| crystal | symmetry | case | method | remark | cell volume per atom [Å3/atom] | experimental value |
|---|---|---|---|---|---|---|
| monoclinic La2AgAuIn2Ga4 | C2, No. 5 | -0.8% equibiaxial strain in (001) | PET-OMat-S (machine-learned potential) | - | 22.6 | - |
| cubic TaNb6Ag | Pm-3, No. 200 | - | DFT (r2SCAN) | - | 18.1 | - |
| monoclinic ordered Mg2Ta0.5Nb0.5N3 | Cm, No. 8 | +2.4% equibiaxial strain in (100) | PET-OMAD-S (machine-learned potential) | - | 13.5 | - |
| orthorhombic Ti6Nb2MoNi3 | Cmmm, No. 65 | - | PET-OMat-S (machine-learned potential) | - | 15.3 | - |
| AgGaTe2 | I-42d | - | DFT (PBEsol) | - | 29.8 | volume 29.51 Å³/atom (diffraction) |
| monoclinic HfTaGe4 | C2/m, No. 12 | - | HISS | - | 16.8 | - |
| trigonal BaIrGeO6 | P312, No. 149 | - | DFT-LDA | not the ground state; doubtful | 13.9 | - |
| cubic MoNi3 | Pm-3n, No. 223 | - | DFT (PBEsol) | - | 11.6 | MoNi3 (Pmmn): volume 11.90 Å³/atom (diffraction) |
| tetragonal SrGaBS4 | P4/nbm, No. 125 | - | r²SCAN+D3(BJ)-ATM+SOC | - | 22.3 | - |
| tetragonal Cu3SnTe4 | I-42m, No. 121 | - | DFT (PBEsol) | - | 26.9 | - |
| Hf4Au4InGa3 | P-43m | at 2 GPa | r²SCAN+D3(BJ) | - | 20.1 | - |
| hexagonal AuPt | P-6m2, No. 187 | - | DFT (r2SCAN) | - | 20.1 | - |
| tetragonal Ti3MoRu2 | P4/mmm, No. 123 | - | r²SCAN+SOC | - | 14.8 | - |
| orthorhombic Cs3H2F | Immm, No. 71 | - | PET-MAD-S 1.6 (machine-learned potential) | - | 30.1 | - |
| monoclinic Rb2NaInCl4 | P2/m, No. 10 | - | DFT (PBEsol) | - | 30.8 | - |
| orthorhombic HfSnO4 | Cmmm, No. 65 | 6 GPa | TM | - | 12.1 | - |
| rhombohedral Rb4SnP2 | R-3m, No. 166 | - | HSEsol | - | 39.5 | - |
| rhombohedral YCrF6 | R-3, No. 148 | - | hybrid DFT (HSE06) | - | 16.9 | - |
| tetragonal Cs2SeCl4Br2 | I4/mmm, No. 139 | +1.5% equibiaxial strain in (001) | PET-OMat-S (machine-learned potential) | - | 36.0 | - |
| cubic Fr2TlScCl6 | Fm-3m, No. 225 | - | PBEsol+SOC | - | 32.8 | - |
| AgCu2PS4 | Pmn21 | +0.8% uniaxial strain along [010] | DFT (PBEsol) | - | 18.0 | - |
| tetragonal Sn3Ge2Pb | I-4m2, No. 119 | - | SevenNet-0 (machine-learned potential) | - | 33.7 | - |
| rhombohedral ordered Ga0.2Al0.8P0.8As0.2 | R3m, No. 160 | - | DFT-LDA | - | 20.4 | - |
| FeCo2Ni5 | P2/m | - | EAM (force field) | - | 11.0 | - |
| orthorhombic Ge7C | Amm2, No. 38 | - | hybrid DFT (HSE06) | - | 20.0 | - |
| LaAgAs | P-6m2 | - | DFT-LDA | - | 22.5 | - |
| Ta2Nb3Bi | Amm2 | - | hybrid DFT (HSE06) | - | 18.8 | - |
| rhombohedral LaAuCuGa | R3m, No. 160 | - | SG4 | - | 20.4 | - |
| Ni2In3 | P-3m1 | - | hybrid DFT (HSE06) | - | 17.6 | volume 17.65 Å³/atom (diffraction) |
| tetragonal AgBSe2 | I-42d, No. 122 | - | DFT (PBEsol) | - | 18.6 | - |
| orthorhombic ScAl2N3 | Immm, No. 71 | - | PET-OMat-S (machine-learned potential) | - | 9.6 | - |
| alpha-SnSe | Pnma, No. 62 | - | rVV10 | - | 28.9 | SnSe (Fm-3m): volume 27.27 Å³/atom (diffraction) |